Simulation summary

[PET-OMAD-S (machine-learned potential)] LiAg7 (Fm-3m): lowest ω_opt(Γ) (< 0 if imaginary) = 71.41 cm-1
[r²SCAN] ordered Ba0.5Sr0.5Zr0.5Ti0.5O3 (Pmm2), ε_biax = +1.5% in the (001) plane (remark: doubtful): conduction-band effective mass = 1.81 m_e
[PET-OMAD-S (machine-learned potential)] Hf5Zr2C7 (I4/mmm), ε_biax = -1% in the (001) plane: E(ε) − E(0) = 4.329 meV per atom, avg. in-plane stress (+ = tension) = -5.752 GPa
[PBEsol] TiSn2SiO8 (P3m1): formation energy per atom = -2.1 eV atom⁻¹
[r²SCAN] alpha-SnCN2H5I3 (Amm2): directionally averaged hole effective mass (harmonic mean) = 0.115 m_e
[PBE+D3(BJ)] Ta2HfMoSe8 (P3m1): density = 8.119 g/cc, average nearest-neighbor distance = 2.599 Å, unit cell dimension a = 3.439 Å, c-axis length = 25.32 Å, ⟨d_NN⟩ (Hf site, 6-fold coordination) = 2.638 Å
[MACE-MPA-0 (machine-learned potential)] Sc3Al2BN6 (C2/m): lowest ω_opt(Γ) (< 0 if imaginary) = -643.1 cm-1
[GFN1-xTB (tight binding)] Ti3GeO8 (P3m1), ε_biax = -1% in the (11-20) plane (remark: doubtful: the cells may differ in a second way, such as a distortion that only some of them made, so their differences needn't come from the stated change): directionally averaged hole effective mass (harmonic mean) = 2.374 m_e, E(ε) − E(0) = -5.138 meV per atom, avg. in-plane stress (+ = tension) = 1.077 GPa
[PET-MAD-S 1.6 (machine-learned potential)] TiPdSi2 (Pmc21), +1% biaxial strain in the (010) plane: atomic volume = 15 Å3/atom
[SCAN] PbSi2CGe2 (Imm2) (remark: doubtful: it includes the strain energy of another functional's geometry): formation energy per atom = 0.3 eV atom⁻¹
[PBE0@PBE] ordered Ga0.75Al0.25N (P-43m), ε_biax = +2% in the (001) plane: calculated minimum direct band gap = 4.052 eV; vs observed: Ga0.75Al0.25N (alloy, P63mc): band gap 3.95 eV (film, 106 nm, 300 K, spectroscopic ellipsometry)
[MACE-MPA-0 (machine-learned potential)] La2AuCuSe4 (Pma2), -3.6% biaxial strain in the (001) plane: E(ε) − E(0) = 14.76 meV per atom, avg. in-plane stress (+ = tension) = -2.582 GPa
[LAK] ordered Hf0.5Zr0.5O2 (P-4m2), ε_biax = -3% in the (100) plane: calculated electronic band gap = 4.8 eV
[PBE] In6GaAs7 (R3m): formation energy per atom = -0.2 eV atom⁻¹
[r²SCAN] GeSi3C6 (Cm), -1.2% biaxial strain in the (010) plane: longest C–neighbour distance in the first coordination sphere = 1.663 Å, (010) out-of-plane strain = 0.805 %
[LDA] nickel monosilicide (F-43m) (remark: doubtful: it includes the strain energy of another functional's geometry): ΔE relative to P213 = 824.6 meV per atom
[PBEsol] Ca6CoPdTi2O12 (R32) (remark: doubtful: a missing or small moment may come from starting with too little spin, or none): density of states N(E) averaged over approximately E_F ± 0.4 eV = 0.382 states/eV per atom, DOS spin polarization near E_F = -34.74 %, maximum spin magnetic moment on a single atom = 2.577 Bohr magnetons
[HSE06@PBE] ordered Sn0.5Ge0.25Si0.25O2 (C2), uniaxially strained by -1.5% along [100]: calculated electronic band gap = 4.4 eV
[LDA] Ba2BiNbO6 (P4/mmm): density of states N(E) averaged over approximately E_F ± 0.2 eV = 0.140 states/eV per atom
[SevenNet-l3i5 (machine-learned potential)] Ba2PrSbO6 (Fm-3m), ε_biax = +2.4% in the (110) plane: E(ε) − E(0) = 11.29 meV per atom, avg. in-plane stress (+ = tension) = 4.316 GPa
[PBE] ordered AlSb0.25As0.75 (P-43m), at the lattice parameters of Ga4SbAs3: bulk modulus B = 59 GPa
[PBE+rVV10L] bismuth monoselenide (P6_3/mmc): atomic volume = 28 Å3/atom; vs observed: BiSe (Fm-3m): volume 26.87 Å³/atom (diffraction)
[PBEsol] scandium niobate (P-4m2): calculated minimum direct band gap = 2.184 eV; vs observed: ScNbO4 (P2/c): optical gap 4.8 eV (from a fit with excitons, not a Tauc plot, at room temperature, by diffuse reflectance, on a powder)
[MACE-MPA-0 (machine-learned potential)] ordered Sn0.2Ge0.4Si0.4 (Cm): atomic volume = 24 Å3/atom